Calculated properties

We ran PBE on the (100) surface plane of Cs$_2$CuNbSe$_4$ (Fddd) (5.7 Å slab) and found that its ionization potential (IP) is 3.81 eV.
When the (001) surface plane of table salt (14.0 Å slab) is calculated with SCAN, the ionization potential (IP) is 7.06 eV. Experimentally, NaCl (Fm-3m) has an ionisation energy of 9 eV.
We ran LDA on the (001) surface plane of MgHf$_2$O$_5$ (Cmcm) (15.5 Å slab) and found that its ionization potential (IP) is 5.75 eV.
When the (010) surface plane of lead zirconate titanate 50/50 (Amm2) (8.0 Å slab) is calculated with PBEsol, the ionization potential (IP) is 5.45 eV.
We ran optB88-vdW on a 2D slab of Janus PtSSe (2-layer-thick film) (remark: doubtful) and found that its ionization potential (IP) is 5.93 eV.
We ran LDA on the (010) surface plane of Cd$_2$HgSTe$_2$ (Imm2) (8.9 Å slab) and found that its ionization potential (IP) is 5.41 eV.
We ran HSE06@PBE on a 2D slab of ordered GaTe$_{0.5}$Se$_{0.5}$ (P3m1) (4-layer-thick film) and found that its ionization potential (IP) is 5.03 eV.
We ran r²SCAN on the (111) surface plane of cubic disodium sulfide (15.1 Å slab) and found that its ionization potential (IP) is 4.18 eV.
When the (100) surface plane of rutile stannic oxide (P4$_2$/mnm) (12.1 Å slab) is calculated with r²SCAN, the ionization potential (IP) is 8.41 eV. In experiments on SnO2 (rutile, P42/mnm), the ionisation energy is 8.5 eV.
We ran PBEsol on the (010) surface plane of Al$_5$PAs$_3$Sb (Imm2) (8.2 Å slab) and found that its ionization potential (IP) is 5.02 eV.
When the (11-20) surface plane of germanium(II) sulfide (R3m) (7.5 Å slab) is calculated with HSE06@PBE, the ionization potential (IP) is 5.17 eV. Experimentally, GeS (orthorhombic (GeS-type, Pnma)) has an ionisation energy of 5.7 eV (photoemission).
When the (110) surface plane of cadmium(II) telluride (13.9 Å slab) is calculated with HSE06, the ionization potential (IP) is 5.72 eV. As measured, it has an ionisation energy of 5.78 eV ((110) face, photothreshold).